Crystal & Space group & Theory & Result & measured \\
\hline
Sc2OSe2 & C2/m & DFT (r2SCAN) & bulk modulus B 67 GPa & - \\
NbO$_8$P$_2$Sr & C2/m & DFT (r2SCAN) & convex hull distance ΔE$_{hull}$ 33 meV/atom; cohesive energy 5.93 eV/atom; mass density 3.75 g cm⁻³ & - \\
AgB$_4$FO$_6$ & C2 & DFT (r2SCAN) & fluorine 2p occupation number per atom 5.6; F 2p-band center vs. VBM (occupied states) -4.11 eV & - \\
BiIn$_3$S$_6$ & P2$_1$/m & r²SCAN+rVV10 & electron effective mass along the b axis 0.38 m_0; effective electron mass at 3° to the a direction 0.55 m_0; electron effective mass m$_e$* at 3° from the (001) normal 0.93 m_0 & - \\
Nd3Ga & Pm-3m & DFT (r2SCAN) & bulk modulus B 46 GPa & - \\
monoclinic ErPtF$_{7}$ & #14 & DFT (r2SCAN) & volume per atom 13.6 Å3/atom & - \\
Co$_2$Mg$_3$Sc$_4$ & P2/m & DFT (r2SCAN) & shear modulus of elasticity 27.9 GPa; E-modulus 71.5 GPa; Poisson ratio 0.28; mass density 3.34 g cm⁻³; incompressibility K 54.4 GPa; elastic anisotropy index Aᵁ 0.96 & - \\
GaO$_7$RbSe$_2$ & R$\bar{3}$m & DFT (r2SCAN) & effective mass of holes in the a–b plane 1.8 m_0 & - \\
ordered Ag$_2$Ga$_{0.5}$Al$_{0.5}$ & P$\bar{1}$ & DFT (r2SCAN) & shortest Ag–Al bond length 2.76 angstrom; shortest Ag–Ga bond length 2.76 angstrom; Ag–Ag nearest-neighbor distance 2.79 angstrom & - \\
wolframite-type MgO$_4$W & P2/c & DFT (r2SCAN) & r2SCAN band gap without spin-orbit coupling 3.80 eV & band gap = 4.06 eV (wolframite, monoclinic) \\
O$_6$PdPmSb & P$\bar{3}$1c & DFT (r2SCAN) & formation enthalpy -1.88 eV/atom & - \\
AgRu$_4$Ti$_5$ & P4/mmm & DFT (r2SCAN) & intraband plasma frequency 3.50 eV; root-mean-square Fermi velocity 3.72 ×10⁵ m/s; product of resistivity and mean free path 16.6 ×10⁻¹⁶ Ω m²; smallest principal plasma frequency 2.46 eV; highest plasma frequency ω$_p$ in any direction 3.91 eV; ρλ product along the best axis 13.3 ×10⁻¹⁶ Ω m² & - \\
Na2CuIrF7 & Imma & DFT (r2SCAN) & absolute local spin moment on Cu including SOC 0.71 μ_B & - \\
AuBiCaSr & F$\bar{4}$3m & r²SCAN+rVV10 & elastic tensor component C$_{11}$ 92.9 GPa; elastic tensor component C$_{12}$ 19.8 GPa; elastic tensor component C$_{44}$ 15.6 GPa & - \\
B$_2$Cu$_5$O$_{10}$Sn & P2$_1$/c & hybrid DFT (HSE06) & bandgap calculated with spin–orbit coupling (SOC) 3.39 eV & - \\
FeI$_3$O$_9$ & P6$_3$ & DFT (r2SCAN) & convex hull distance ΔE$_{hull}$ 0.0 meV/atom; cohesive energy 3.16 eV/atom; mass density 4.93 g cm⁻³; formation energy with SOC -0.528 eV/atom & FeI3O9 (phase not stated): density = 4.8 g/cm³ (293 K) \\